Computed values

We ran r2SCAN meta-GGA on Ca$_{2}$Ni$_{3}$Al in R$\bar{3}$m, #166 and found that its cell volume per atom is 16.3 A^3/atom.
When Mo$_{5}$O$_{14}$Cl$_{2}$ in Pc, #7 is calculated with r2SCAN+rVV10, the cell volume per atom is 14.8 A^3/atom.
Experiment gives GeLi2S4Zn (Pc) a volume of 19.84 Å³/atom (296 K, diffraction). When GeLi2S4Zn in Pc is calculated with r2SCAN meta-GGA, the cell volume per atom is 20.1 A^3/atom.
We ran r2SCAN meta-GGA on TiTaNb$_{3}$Os$_{3}$ in Pmma, #51 and found that its cell volume per atom is 16.0 A^3/atom.
When PbFeGaO$_{4}$ in C2, #5 is calculated with r2SCAN+U, the cell volume per atom is 15.4 A^3/atom.
When Hf$_{2}$Fe$_{3}$Zn in P6$_{3}$/mmc, #194 is calculated with r2SCAN meta-GGA, the cell volume per atom is 14.7 A^3/atom.
We ran r2SCAN+rVV10 on Cu$_{2}$ZnTcO$_{6}$ in P$\bar{1}$, #2 and found that its cell volume per atom is 11.4 A^3/atom.
When H6Si2O (P212121) is measured, the volume is 13.08 Å³/atom (diffraction). We ran r2SCAN+D4 on H$_{6}$Si$_{2}$O in Cmc2$_{1}$, #36 and found that its cell volume per atom is 14.3 A^3/atom.
When Rb$_{3}$Co$_{4}$O$_{8}$ in P$\bar{4}$, #81 is calculated with r2SCAN+U, the cell volume per atom is 17.2 A^3/atom.
We ran DFT (PBE) on Rb$_{2}$PtP$_{2}$ in Cmcm, #63 and found that its cell volume per atom is 30.0 A^3/atom.
When Cs7PTe2 in P63/mmc is calculated with DFT (PBE), the cell volume per atom is 55.9 A^3/atom.
When CaLaTe$_{2}$ in Pmmn, #59 is calculated with DFT (PBE), the cell volume per atom is 33.3 A^3/atom.
When SrRu2C2 in I4/mmm is calculated with DFT (PBE), the cell volume per atom is 15.5 A^3/atom.
In the lab, AgHgVO4 (C2) shows a volume of 14.04 Å³/atom (293 K, diffraction). When AgHgVO$_{4}$ in C2, #5 is calculated with r2SCAN meta-GGA, the cell volume per atom is 14.2 A^3/atom.
We ran r2SCAN+rVV10 on CsAlTe$_{3}$ in P2$_{1}$/c, #14 and found that its cell volume per atom is 39.3 A^3/atom.
We ran r2SCAN meta-GGA on HfAl2 in Fd-3m and found that its cell volume per atom is 17.1 A^3/atom.
We ran r2SCAN+U on Ba3Mo2O6 in I4/mmm and found that its cell volume per atom is 16.3 A^3/atom.
When Li$_{2}$MgTiO$_{4}$ in Aem2, #39 is calculated with r2SCAN meta-GGA, the cell volume per atom is 8.8 A^3/atom.
We ran r2SCAN+rVV10 on NaAlS$_{2}$ in Pna2$_{1}$, #33 and found that its cell volume per atom is 22.2 A^3/atom.
We ran r2SCAN+rVV10 on CaBePCl in P$\bar{3}$m1, #164 and found that its cell volume per atom is 19.8 A^3/atom.
We ran r2SCAN+rVV10 on Be3O2F2 in P-4m2 and found that its cell volume per atom is 7.9 A^3/atom.
We ran r2SCAN meta-GGA on Ca$_{7}$Gd$_{2}$O$_{10}$ in R$\bar{3}$m, #166 and found that its cell volume per atom is 14.1 A^3/atom.
We ran DFT (PBE) on BaPbMn$_{2}$O$_{6}$ in P6$_{3}$/mmc, #194 and found that its cell volume per atom is 12.6 A^3/atom.
We ran r2SCAN+rVV10 on LaSBr in P21/c and found that its cell volume per atom is 29.4 A^3/atom.